First-principles data

DFT (r2SCAN) run on Co5Ga3 [Cmmm] finished: atomic volume = 11.6 Å³ per atom
r²SCAN+rVV10 run on GdSc23PTe12S23 [Pm, No. 6] finished: atomic volume = 25.0 Å³ per atom
DFT (PBEsol) run on cubic Laves phase YPt2 finished: atomic volume = 18.3 Å³ per atom [lab value: volume = 18.34 Å³/atom (diffraction)]
DFT (r2SCAN) run on barium cobalt iridium arsenide BaCoIrAs2 [P4/nmm, No. 129] finished: atomic volume = 20.6 Å³ per atom
DFT (r2SCAN) run on indium gallium oxide InGaO3 [C2/c, No. 15] finished: atomic volume = 12.3 Å³ per atom [lab value: InGaO3 (P63/mmc): volume = 11.42 Å³/atom (diffraction)]
DFT (r2SCAN) run on MoSb2Te [P-1, No. 2] finished: atomic volume = 27.1 Å³ per atom
DFT (r2SCAN) run on V8Ge5C4 [P-6m2, No. 187] finished: atomic volume = 12.1 Å³ per atom
DFT (r2SCAN) run on thallium niobium vanadium oxide Tl2NbV5O16 [P2_1/m, No. 11] finished: atomic volume = 15.1 Å³ per atom
DFT (r2SCAN) run on cubic strontium difluoride finished: atomic volume = 16.2 Å³ per atom [lab value: volume = 15.54 Å³/atom (diffraction)]
hybrid DFT (HSE06) run on Cd16Ga15SbO16N16 [P1] finished: atomic volume = 13.6 Å³ per atom
r²SCAN+rVV10 run on SbAs3O6 [P2_12_12_1, No. 19] finished: atomic volume = 15.5 Å³ per atom
DFT (r2SCAN) run on CrNi2 [C2/m] finished: atomic volume = 11.3 Å³ per atom
DFT (r2SCAN) run on cobalt aluminum silicide Co4AlSi3 [Im-3m, No. 229] finished: atomic volume = 10.6 Å³ per atom
DFT (r2SCAN) run on Cr3C2 [Fddd] finished: atomic volume = 9.8 Å³ per atom [lab value: Cr3C2 (Pnma): volume = 8.98 Å³/atom (diffraction)]
r²SCAN+U run on TlAl7Cr7GeSb8O48 [Cmm2, No. 35] finished: atomic volume = 10.2 Å³ per atom
r²SCAN+U run on Y11W12O45(BO3) [Cm, No. 8] finished: atomic volume = 12.7 Å³ per atom
r²SCAN+rVV10 run on manganese dibromide [P-3m1, No. 164] finished: atomic volume = 26.6 Å³ per atom
DFT (r2SCAN) run on InMo2O4 [P-1] finished: atomic volume = 14.8 Å³ per atom
DFT (r2SCAN) run on Ta-Ni-Rh-Ir compound Ta2NiRh2Ir3 [P-4m2, No. 115] finished: atomic volume = 14.3 Å³ per atom
DFT (r2SCAN) run on Bi4Ti3O12 [I-43d] finished: atomic volume = 16.5 Å³ per atom [lab value: Bi4Ti3O12 (Fmmm): volume = 12.97 Å³/atom (diffraction)]
hybrid DFT (HSE06) run on CsRbInGaO4 [I-4, No. 82] finished: atomic volume = 18.8 Å³ per atom
DFT (r2SCAN) run on NiPd3Si4 [C2/m] finished: atomic volume = 14.4 Å³ per atom
DFT (r2SCAN) run on K6NiPtH2S4O12Cl4 [Cm, No. 8] finished: atomic volume = 18.3 Å³ per atom
DFT (r2SCAN) run on barium bismuth oxide [Pm, No. 6] finished: atomic volume = 16.6 Å³ per atom [lab value: BaBiO3 (C2/m): volume = 16.51 Å³/atom (diffraction)]